* cubic Laves phase Cr2Nb, +1% isotropic strain within the (111) plane: PET-OMat-S (machine-learned potential) cell volume per atom 14.1 Å³ per atom; vs experimental value: unstrained Cr2Nb (Fd-3m): volume 14.13 Å³/atom (diffraction)
* Bi2Se3 [Pnma], -2.4% biaxial strain in the (010) plane: GFN1-xTB (tight binding) cell volume per atom 24.6 Å³ per atom; vs experimental value: unstrained Bi2Se3 (Pnma): volume 28.11 Å³/atom (diffraction)
* ordered Cd0.5Hg0.5Te [P3m1], under an applied pressure of 1 GPa: Stillinger-Weber (force field) cell volume per atom 33.1 Å³ per atom
* S2Sb2Te [I4/mmm], under an applied pressure of 3 GPa: SevenNet-0 (machine-learned potential) cell volume per atom 24.2 Å³ per atom
* Hf2Ag [I4/mmm]: DFT (LDA) cell volume per atom 19.3 Å³ per atom
* MoSTe [R3m]: DFT (LDA) cell volume per atom 20.1 Å³ per atom
* AuC2O6V [R-3]: DFT (LDA) cell volume per atom 10.2 Å³ per atom
* AlB2 [P6/mmm]: DFT-PBEsol cell volume per atom 8.5 Å³ per atom
* AsCl2Cu3P2 [Fmm2]: PBE+D3 cell volume per atom 20.1 Å³ per atom
* Se4VW [Cmmm]: MACE-MPA-0 (machine-learned potential) cell volume per atom 21.7 Å³ per atom
* NiSi [Pmmn], under uniaxial strain of -4.5% in the [001] direction: MS2 cell volume per atom 11.0 Å³ per atom; vs experimental value: unstrained NiSi (Pnma): volume 12.09 Å³/atom (diffraction)
* PbSn [R-3m], -1.5% biaxial strain in the (10-10) plane: DFT-PBEsol cell volume per atom 28.4 Å³ per atom
* ordered In0.4Ga0.6As [R3m]: PW91 cell volume per atom 26.5 Å³ per atom
* AsIn8N7 [Cm]: DFT-r2SCAN (remark: doubtful: the k-mesh, or the interpolation on it, may be too coarse) cell volume per atom 16.9 Å³ per atom
* MoSSe [P-3m1], P-3m1 atomic arrangement with 25% mixed pairs: PET-OMAD-S+D3(BJ) (machine-learned potential) cell volume per atom 17.4 Å³ per atom
* FeCoB2 [P21/m], +4.5% uniaxial strain along [001]: DFT-PBEsol cell volume per atom 7.8 Å³ per atom